Calculated properties

| crystal | symmetry | system | functional | remark | result | expt. |
|---|---|---|---|---|---|---|
| LiNbO3-type GeO₃Zn | - | Cu(Zn), substituted fraction x = 1/8 | GGA-PBEsol | - | theoretical widest gap near the Fermi level 0.569 eV; theoretical gap between filled and empty levels 0.000 eV | - |
| Pb₈SSe₆Te | Cmmm | Sb(Se) (site 2 of 2), substituted fraction x = 1/12 | HSE | - | theoretical widest gap near the Fermi level 0.332 eV; theoretical gap between filled and empty levels 0.000 eV | - |
| Se₂Zr | P6₃/mmc | P(Se) (site 2 of 2), substituted fraction x = 1/24 | r2SCAN+D3(BJ) | - | theoretical widest gap near the Fermi level 0.376 eV; theoretical gap between filled and empty levels 0.000 eV | undoped Se2Zr (P-3m1): band gap = 1.12 eV (single crystal, optical absorption) |
| MgMnSe2O8 | I-4m2 | neutral O vacancy (site 2 of 2), 36-atom cell | r²SCAN | - | theoretical widest gap near the Fermi level 1.937 eV; theoretical gap between filled and empty levels 1.937 eV | - |
| Sb2SeTe2 | P-1 | - | HSE06+D3(BJ) | - | theoretical widest gap near the Fermi level 0.505 eV; theoretical gap between filled and empty levels 0.505 eV | Sb2SeTe2 (R-3m): band gap = 0.34 eV (296 K, optical transmission) |
| FrTlCl3 | R-3 | Cs substituting for Fr, 1 in 6 | GGA-PBEsol | - | theoretical widest gap near the Fermi level 1.120 eV; theoretical gap between filled and empty levels 0.896 eV | - |
| As₂Ga₃InSb₂ | Cmm2 | neutral In(Ga) (site 2 of 2), periodic cell with 32 atoms | HSE | - | theoretical widest gap near the Fermi level 0.360 eV; theoretical gap between filled and empty levels 0.360 eV | - |
| C₂MgMnO₆ | R-3 | Fe(Mn), substituted fraction x = 1/4 | DSH | doubtful | theoretical widest gap near the Fermi level 7.547 eV | - |
| Mg3Zn4O7 | Imm2 | Cl substituting for O (site 4 of 4), 1 in 14 | r²SCAN | - | theoretical widest gap near the Fermi level 2.050 eV; theoretical gap between filled and empty levels 0.000 eV | - |
| defect chalcopyrite Ga₂Se₄Zn | - | In(Zn), substituted fraction x = 1/5 | HSE | - | theoretical widest gap near the Fermi level 2.139 eV; theoretical gap between filled and empty levels 0.000 eV | undoped Ga2Se4Zn (I-4): band gap = 2.47 eV (powder, 295 K, diffuse reflectance) |
| Bi₃SbSe₃Te₃ | Cm | As(Bi) (site 1 of 3), substituted fraction x = 1/12 | HSE06+D3(BJ) | - | theoretical widest gap near the Fermi level 0.620 eV; theoretical gap between filled and empty levels 0.620 eV | - |
| CsF₆RbTe | P3 | - | DD-RSH-CAM | - | theoretical widest gap near the Fermi level 9.147 eV; theoretical gap between filled and empty levels 9.147 eV | - |
| AlKS₂ | C2 | neutral V(S) (4-fold site), periodic cell with 32 atoms | rMS-RPBEl | - | theoretical widest gap near the Fermi level 3.100 eV; theoretical gap between filled and empty levels 3.100 eV | - |
| Ga₂S₄Sr | Cccm | La(Sr), substituted fraction x = 1/4 | HSE | - | theoretical widest gap near the Fermi level 3.396 eV; theoretical gap between filled and empty levels 0.000 eV | undoped Ga2S4Sr (orthorhombic, Fddd): band gap = 4.4 eV |
| Cd₅Se₅TeZn | Pmm2 | neutral V(Cd) (site 3 of 5), periodic cell with 24 atoms | DD-RSH-CAM | - | theoretical widest gap near the Fermi level 2.120 eV; theoretical gap between filled and empty levels 2.120 eV | - |
| perovskite GaO₃Y | - | La(Y), substituted fraction x = 1/8 | vdW-DF3-opt1 | - | theoretical widest gap near the Fermi level 3.758 eV; theoretical gap between filled and empty levels 3.758 eV | - |